Q: What does MS2 give for Cd6P3As [R-3m] (remark: doubtful)?
A: The density of states within about 0.2 eV of the Fermi energy is 0.086 states/eV per atom.

Q: What does RPBE give for LaFeO3 [R-3c, #167]?
A: The density of states within about 0.2 eV of the Fermi energy is 0.483 states/eV per atom, the spin polarisation of the electronic states near the Fermi level is -59.80 % and the maximum local spin moment is 2.799 μB.
As measured, LaFeO3 (orthorhombic perovskite, Pnma) has an ordered moment of 4.6 μB (for Fe).

Task: estimate the LAK result for TiNbO4 [I-4m2, #119].
Answer: density of states within about 0.2 eV of the Fermi energy 0.415 states/eV per atom, spin polarisation of the electronic states near the Fermi level 81.01 % and maximum local spin moment 0.520 μB

Q: What does DFT-LDA give for Ni4N [P-43m] (+2% biaxial strain in the (001) plane, other dimensions held)?
A: The density of states within about 0.2 eV of the Fermi energy is 0.892 states/eV per atom, the ΔE vs. the undeformed cell is 11.56 meV per atom and the ⟨σ_∥⟩ (tension positive) is 8.592 GPa.

Task: estimate the GGA-PBEsol result for PtPdSi2 [P2_1/m, #11].
Answer: density of states within about 0.2 eV of the Fermi energy 0.249 states/eV per atom

Q: What does GGA-PBEsol give for PtNi3Si4 [R3, #146] (P = 6 GPa)?
A: The density of states within about 0.2 eV of the Fermi energy is 0.356 states/eV per atom.

Task: estimate the r²SCAN result for CoPt3Ge4 [Pm, #6].
Answer: density of states within about 0.2 eV of the Fermi energy 0.324 states/eV per atom

Task: estimate the GGA-PBEsol result for Ti2PdZn [P4/mmm] (+1% biaxial strain in the (001) plane).
Answer: density of states within about 0.2 eV of the Fermi energy 1.064 states/eV per atom, Fermi velocity averaged over the Fermi surface 2.708 10⁵ m/s, ΔE vs. the undeformed cell 0.746 meV per atom and ⟨σ_∥⟩ (tension positive) 0.835 GPa

Task: estimate the GGA-PBEsol result for Cr3Si [Pm-3n] (-2% biaxial strain in the (110) plane).
Answer: density of states within about 0.2 eV of the Fermi energy 0.663 states/eV per atom, ΔE vs. the undeformed cell 15.96 meV per atom and ⟨σ_∥⟩ (tension positive) -11.64 GPa

Q: What does MS2 give for TaMo2 [P-3m1, #164]?
A: The density of states within about 0.2 eV of the Fermi energy is 0.501 states/eV per atom and the Fermi velocity averaged over the Fermi surface is 7.576 10⁵ m/s.

Task: estimate the r²SCAN result for Co2PdNiGe4 [Pm, #6] (biaxially strained by -0.75% in the (001) plane).
Answer: density of states within about 0.2 eV of the Fermi energy 0.357 states/eV per atom

Q: What does PW91 give for TiRu [R-3m, #166]?
A: The density of states within about 0.2 eV of the Fermi energy is 0.828 states/eV per atom and the Fermi velocity averaged over the Fermi surface is 5.104 10⁵ m/s.

Q: What does DFT-LDA give for NdIr3B2 [P6/mmm, #191]?
A: The density of states within about 0.2 eV of the Fermi energy is 1.925 states/eV per atom, the spin polarisation of the electronic states near the Fermi level is 91.65 % and the maximum local spin moment is 3.259 μB.

Q: What does RPBE give for Fe2Co3Pd3 [P-4m2]?
A: The density of states within about 0.2 eV of the Fermi energy is 0.779 states/eV per atom, the spin polarisation of the electronic states near the Fermi level is -62.61 % and the maximum local spin moment is 3.109 μB.

Task: estimate the DFT-LDA result for RuPtPdNi [Pmmm, #47] ([001]–[010] shear strain: +1.5%).
Answer: density of states within about 0.2 eV of the Fermi energy 1.452 states/eV per atom, ΔE vs. the undeformed cell 1.409 meV per atom and shear stress component 2.239 GPa

Q: What does r²SCAN give for B20 PtAl [P213]?
A: The density of states within about 0.2 eV of the Fermi energy is 0.156 states/eV per atom and the melting point is 1676 K.
As measured, PtAl (P213) has a melting point of 1554 °C, or 1827 K.